compound	symmetry	system	lab value	functional	result
EuAuTeF	P4/nmm	-	-	SevenNet-l3i5 (machine-learned potential)	E_f -1.81 eV atom⁻¹
rhombohedral Bi2Te3	-	+0.8% strain applied along the [0001] axis	unstrained Bi2Te3 (R-3m): volume 33.87 Å³/atom (diffraction)	GFN1-xTB (tight binding)	mean atomic volume 30.2 Å³/atom
orthorhombic BaSiO3	-	external pressure of 6 GPa	-	DFT (r2SCAN)	longest Ba bond length in the first coordination shell 3.051 Å; (V − V0)/V0 -8.446 %
pseudocubic CdIn2Se4	-	-	-	DFT (r2SCAN)	VRH shear modulus G 16.92 GPa; E_Hill 43.66 GPa; stiffness matrix element C11 49.83 GPa; stiffness matrix element C12 34.01 GPa; stiffness matrix element C13 25.70 GPa
Hg4PbSe2Te3	R3m	-	-	DFT (r2SCAN)	calculated VBM–CBM gap 0.00 eV
FeCu12In3	P4/mmm	-	-	DFT (r2SCAN)	mean atomic volume 13.3 Å³/atom
MoIrCu4	F-43m	-	-	hybrid DFT (HSE06)	mean atomic volume 12.4 Å³/atom
orpiment (As2S3)	P21/c	-2.4% uniaxial strain along [001]	unstrained As2S3 (phase not stated): smallest direct gap 2.8 eV (single crystal, absorption)	evGW0@r2SCAN	calculated Eg^dir 3.211 eV